DFT results

Calculations on Ba3P3O10Cl (Pca2_1) with PBEsol yield a unit-cell parameter a of 14.191 Å, a cell parameter along the b axis of 5.551 Å and a unit-cell parameter c of 14.162 Å. In experiments on it, a = 14.277, b = 5.597, c = 14.159 Å (293 K, diffraction, on the paper's own axes). Calculations on cubic Laves phase Al2La (Fd-3m) with HSEsol yield a unit-cell parameter a of 8.078 Å. Experiment gives it a = 8.125 Å (C15). Calculations on ZnSO4·7H2O (P2_12_12_1) with revPBE+D3 yield a compression modulus of 27 GPa. Calculations on Al3Ni2Ce (P6/mmm) with optB86b-vdW yield a longitudinal sound speed of 6.04 km/s, a shear wave velocity of 3.54 km/s and a ΘD of 462 K.